Computed values

compound	space group	case	theory	theoretical minimum vertical band gap [eV]	observed
Ba2CaMoO6	C2/m	-	hybrid DFT (HSE06)	3.601	-
chalcopyrite AgGaS2	I-42d	(110) surface, 4.0 Å film	DFT (r2SCAN)	3.093	bulk AgGaS2 (I-42d): band gap 2.67 eV (powder, UV-visible diffuse reflectance)
HfGeO4 (hafnium germanate)	I4_1/amd	(100) slab, 10.0 Å thick	hybrid DFT (HSE06)	5.169	-
Bi2O2Se (bismuth oxyselenide)	C2/c	-	DFT (LDA)	1.074	-
wolframite-type GaTaO4	P2/c	(010) surface, 16.7 Å film	hybrid DFT (HSE06)	4.964	-
Na2AgCl3(100) surface	Immm	7.9 Å thick	DFT (r2SCAN)	2.858	-
Hg3ZnSe2Te2	R3m	(11-20) surface, 6.6 Å film	HISS	1.872	-
Ge2Si(100) surface	C2	8.3 Å layer with hydrogen surface passivation	HISS	2.629	-
half-Heusler VRuSb(110) surface	F-43m	8.4 Å thick	HISS	1.135	-
beta-Na2ThF6	-	-	HISS	10.31	-
SrAl2Te4	P4/nbm	(100) surface, 12.3 Å film	hybrid DFT (HSE06)	2.619	-
Mg3S2Se	Immm	(010) surface, 5.3 Å film	TASK	4.918	-
LiSn3BiTe5	-	(11-20)-cut slab, thickness: approx. 9 Å, indexing: ordered cell, substitution: Pb for outermost Sn	HSE03	0.812	-
Mg2Nb2O7	C2/m	(010) surface, 13.1 Å film	hybrid DFT (HSE06)	5.253	-
LiScPdGe	F-43m	-	DFT (r2SCAN)	1.159	-
InGa2AlS6	C2/c	-	DFT (r2SCAN)	1.749	-
Ba2CdSb2(100) surface	Cmc2_1	9.7 Å thick	DFT (r2SCAN)	0.956	-
LaCuS2(100) surface	Pnma	7.2 Å thick	hybrid DFT (HSE06)	2.944	-
CdZn4S4Se(100) surface	I-4m2	7.8 Å thick	HISS	3.498	-
Cd2OSe(110) surface	I-42d	7.9 Å thick	HISS	2.153	-
Cs3H2F(001) surface	Immm	6.5 Å thick	hybrid DFT (HSE06)	3.071	-
La2NiZnO6(11-20) surface	R-3	5.5 Å thick	hybrid DFT (HSE06)	1.594	-
Rb2ZrCl2I4	C2/m	-	hybrid DFT (HSE06)	2.991	-
HgZn2Se2Te(11-20) surface	P3m1	8.4 Å thick	hybrid DFT (HSE06)	2.011	-
PoGa2Se4(101) surface	I4/m	9.7 Å thick	hybrid DFT (HSE06)	2.259	-
BaYAgSe3	Cmcm	-	HSE12s	2.417	-
ZrSnS4(110) surface	Imma	10.3 Å thick	DFT (r2SCAN)	1.387	-
Li3NbO4 (lithium orthoniobate)	Pmn2_1	-	DFT (LDA)	5.485	-
LaNbO4 (lanthanum niobate)	Cmc2_1	(110) slab, 7.6 Å thick	HSEsol	4.958	bulk LaNbO4 (monoclinic fergusonite, C2/c): band gap 4.35 eV (powder, UV-vis diffuse reflectance)
SrSn2Te3	C2/m	-	HISS	1.183	-
RbTlI2(10-10) surface	R-3m	4.3 Å thick	N12-SX	2.579	-
Sn4PtS8Se2	Cm	-	rVV10	0.927	-